Calculated properties

MnCd7As16 (C2), middle pair by HSE06 hybrid DFT => net magnetic moment of the simulation cell (spin only) 10 μB, maximum atom-resolved spin moment 4.604 μB, energy of the pair relative to the two isolated defects -0.015 eV
rhombohedral CdBeMg$_{2}$S$_{4}$ (R3m, rhombohedral), substitutional Mn impurity at the Cd site (site 1 of 2), 1 in every 6 substituted by HSE06 hybrid DFT => theoretical largest E$_{g}$ near the Fermi energy 3.047 eV, theoretical E$_{LUMO}$ − E$_{HOMO}$ 3.047 eV, net magnetic moment of the simulation cell (spin only) 5 μB, maximum atom-resolved spin moment 4.427 μB
tetragonal Sc$_{8}$Y (I4/mmm, tetragonal) by PET-OMat-S (machine-learned potential) => bulk modulus B$_{0}$ 47 GPa
(110) orthorhombic Ti$_{3}$S surface (Cmcm, orthorhombic), thickness t = 9.4 Å by WC => E$_{vac}$ − E$_{F}$ 2.77 eV
orthorhombic Al$_{5}$Co$_{6}$Ta (Cmmm, orthorhombic) by r2SCAN meta-GGA (remark: doubtful) => polycrystalline shear modulus in the Voigt-Reuss-Hill approximation 111.2 GPa, Hill-averaged Young's modulus 279.1 GPa, Poisson's ratio (Hill) 0.255, longitudinal acoustic velocity (polycrystalline average) 6.601 km/s, shear sound speed (polycrystalline) 3.783 km/s, θ$_{D}$^el 547.6 K
MnRuNiAl (F-43m) by DFT (PBEsol) => mean density of states in a window of roughly ±0.2 eV centred on E$_{F}$ 0.668 states/eV per atom, mean carrier speed at the Fermi energy 1.578 10⁵ m/s, spin polarization P close to the Fermi level 72.24 %, polycrystalline shear modulus in the Voigt-Reuss-Hill approximation 98.20 GPa, Hill-averaged Young's modulus 254.0 GPa, single-crystal elastic constant C11 286.8 GPa
tetragonal AuAgCs$_{2}$Cl$_{6}$ (I4/mmm, tetragonal), substitutional Te impurity at the Cl site (next to 1 Ag), 1 in every 24 substituted by r2SCAN+D3(BJ) (remark: doubtful) => energy of substitution 3.01 eV
monoclinic ZnCd$_{5}$S$_{2}$Se$_{4}$ (Cm, monoclinic), neutral native Zn interstitial, 36-atom supercell, referenced to the pure elements by DFT (PBEsol) => formation enthalpy 1.77 eV
cubic TiSrO$_{3}$, substitutional Mn impurity at the Ti site, 1 in every 8 substituted by r2SCAN meta-GGA => theoretical largest E$_{g}$ near the Fermi energy 1.793 eV, theoretical E$_{LUMO}$ − E$_{HOMO}$ 1.793 eV [experimental value: undoped TiSrO3 (Pm-3m): band gap 3.2 eV (powder, photoelectrochemical photocurrent spectrum)]
tetragonal FeNb$_{2}$B$_{2}$ (P4/mbm, tetragonal) by DFT-LDA (remark: doubtful: the run may have ended in a false, metastable or unconverged electronic or spin state) => magnetocrystalline anisotropy energy E$_{MCA}$ (positive favors an easy axis) 0.087 meV atom⁻¹, K$_{MCA}$ (> 0 for an easy axis) 1.287 MJ/m³
Na2LiRhH6 (P-3m1), neutral Li vacancy, 60-atom cell, from the pure elements by r2SCAN meta-GGA => formation enthalpy 4.35 eV
NiAs-type MgTe (P6$_{3}$/mmc, hexagonal), substitutional Se impurity at the Mg site, 1 in every 24 substituted by DFT (PBEsol) => lattice constant a 4.173 Å, c 6.854 Å, average nearest-neighbor distance at the 6-coordinate dopant site 2.999 Å, relative change in volume per atom 0.830 %